Simulation summary

Within r2SCAN-L, In incorporated on the Sn sublattice (6-fold site) in Sn4Rh6La in P-6m2 (12.5% In doping) is found to have a DOS near EF (about ±0.4 eV) of 0.522 states/eV per atom.
A neutral Au vacancy (14-fold site) in Au3AgZn4 in R-3m (32-atom cell) was studied in r²SCAN, where its DOS near EF (about ±0.4 eV) equals 0.240 states/eV per atom.
Within HSE06, RhZrAs in Pnma (remark: doubtful: the average over energy may be far from the value at the Fermi level itself, and can even change the other way) is found to have a DOS near EF (about ±0.4 eV) of 0.154 states/eV per atom.
Sn incorporated on the In sublattice (site 4 of 6) in In6Ag2Au5Sb2 in P1 (1/12 substitution) was studied in v2-sregTM, where its DOS near EF (about ±0.4 eV) equals 0.327 states/eV per atom.
Nb6Ta in I4/mmm was studied in r²SCAN, where its DOS near EF (about ±0.4 eV) equals 1.368 states/eV per atom.
I incorporated on the Se sublattice (next to 3 In) in SnIn4Se8 in R3m (1/16 substitution) was studied in PBEsol, where its DOS near EF (about ±0.4 eV) equals 0.135 states/eV per atom.
Within HSE06, Nb substituting for Ti in TiCoSi in P-62m (1 in 9) (remark: doubtful: the average over energy may be far from the value at the Fermi level itself, and can even change the other way) is found to have a DOS near EF (about ±0.4 eV) of 0.330 states/eV per atom.
Within PBEsol, β-chromium heminitride in P-31m is found to have a DOS near EF (about ±0.4 eV) of 1.038 states/eV per atom.
Within HSE12s, Al4Ni3Co in Pmmm is found to have a DOS near EF (about ±0.4 eV) of 0.281 states/eV per atom.
Nb2MoTa9C6 in P3m1 (middle one of the dopant pairs) was studied in r²SCAN, where its DOS near EF (about ±0.4 eV) equals 0.301 states/eV per atom.
Within r2SCAN+rVV10, L10 CoPt in P4/mmm is found to have a DOS near EF (about ±0.4 eV) of 0.820 states/eV per atom, an electron spin polarization in an energy window around EF of -64.38 % and a maximum atom-resolved spin moment of 2.173 μ_B. When it is measured, the ordered moment is 1.7 μB (for Co, on a powder).
Au incorporated on the Nb sublattice in A15 triniobium germanide in Pm-3n (1/24 substitution) was studied in HSE06, where its DOS near EF (about ±0.4 eV) equals 0.647 states/eV per atom.
Ga incorporated on the W sublattice (next to 6 Se) in W3NbS2Se6 in Imm2 (1/6 substitution) was studied in r2SCAN+D3(BJ), where its DOS near EF (about ±0.4 eV) equals 0.459 states/eV per atom.
Within r²SCAN, Pb incorporated on the Sn sublattice (8-fold site) in Sn4Ga2In5 in C2/m (1/12 substitution) (remark: doubtful) is found to have a DOS near EF (about ±0.4 eV) of 0.434 states/eV per atom.
Within r2SCAN+D3(BJ), InZr4GeN2 in P-6m2 is found to have a DOS near EF (about ±0.4 eV) of 0.412 states/eV per atom.
Within r²SCAN, Ni incorporated on the Rh sublattice in PdRh2 in I4/mmm (1/18 substitution) (remark: doubtful: the cells may be in different spin or electronic states, so their differences needn't come from the stated change) is found to have a DOS near EF (about ±0.4 eV) of 1.368 states/eV per atom.
Ni3IrY2 in R-3m was studied in r²SCAN, where its DOS near EF (about ±0.4 eV) equals 0.784 states/eV per atom.
Te incorporated on the Se sublattice (3-fold site) in InCo4Se8 in I-4m2 (1/16 substitution) was studied in r²SCAN, where its DOS near EF (about ±0.4 eV) equals 0.515 states/eV per atom.
Within LDA, a neutral Pd vacancy in SrPd3CuB in P6/mmm (36-atom cell) is found to have a DOS near EF (about ±0.4 eV) of 0.313 states/eV per atom.
Within LDA, AgInS2 (silver indium disulfide) in Pmn2_1 is found to have a DOS near EF (about ±0.4 eV) of 0.076 states/eV per atom.
Hf incorporated on the Ba sublattice in Ti2LaBaO5 in P4/mmm (1/4 substitution) was studied in HSE06, where its DOS near EF (about ±0.4 eV) equals 0.324 states/eV per atom.
Within PBEsol, Mn substituting for Ir in SrRu2IrGa4 in R-3m (1 in 4) is found to have a DOS near EF (about ±0.4 eV) of 0.556 states/eV per atom, an electron spin polarization in an energy window around EF of -7.87 % and a maximum atom-resolved spin moment of 3.092 μ_B.
N incorporated on the S sublattice (next to 2 Mn and 1 Ni) in NiMnS4 in Imma (12.5% N doping) was studied in HISS (remark: not the ground state), where its DOS near EF (about ±0.4 eV) equals 0.141 states/eV per atom, its electron spin polarization in an energy window around EF equals 99.72 % and its net magnetic moment of the simulation cell (spin only) equals 5 μ_B.
Within GFN1-xTB (tight binding), Pb incorporated on the Nb sublattice in 1T-niobium(IV) selenide (25% Pb doping) (remark: doubtful: it relaxed to a cell whose proportions differ from the given one's by over 8%) is found to have a DOS near EF (about ±0.4 eV) of 1.212 states/eV per atom.
Within MVS, Heusler TiCo2Al in Fm-3m is found to have a DOS near EF (about ±0.4 eV) of 0.438 states/eV per atom, an electron spin polarization in an energy window around EF of 55.19 % and a maximum atom-resolved spin moment of 0.761 μ_B. When it is measured, the ordered moment is 0.35 μB (for Co).
Within PBEsol, I substituting for Se (site 1 of 2) in Zr6C2NSe3 in C2/m (1 in 9) is found to have a DOS near EF (about ±0.4 eV) of 0.424 states/eV per atom.
Zn3La5 in P4/mmm was studied in r²SCAN, where its DOS near EF (about ±0.4 eV) equals 1.035 states/eV per atom.
Sn substituting for Ti in L12 TiPt3 in Pm-3m (12.5% Sn) was studied in optB88-vdW, where its DOS near EF (about ±0.4 eV) equals 0.715 states/eV per atom.
Within HSE12s, Al incorporated on the Ga sublattice in ordered CaIn0.5Ga0.5N in P4mm (1/4 substitution) is found to have a DOS near EF (about ±0.4 eV) of 0.093 states/eV per atom.
Within HSE06, Sn substituting for Ti in ZrTi2N in Cmmm (1 in 18) is found to have a DOS near EF (about ±0.4 eV) of 0.407 states/eV per atom.
Within HSE06, Zr6Hf2ON in Fm-3m is found to have a DOS near EF (about ±0.4 eV) of 0.613 states/eV per atom and a HfZr3O–HfZr3N mixing energy (Pm-3m endmembers as reference) of -9.175 meV per atom.
Within PBEsol, a neutral Co vacancy in PdCoFeMn in P4mm (cell size N_atoms = 32) is found to have a DOS near EF (about ±0.4 eV) of 1.227 states/eV per atom, an electron spin polarization in an energy window around EF of 12.44 %, a net magnetic moment of the simulation cell (spin only) of 53.89 μ_B and a maximum atom-resolved spin moment of 2.894 μ_B.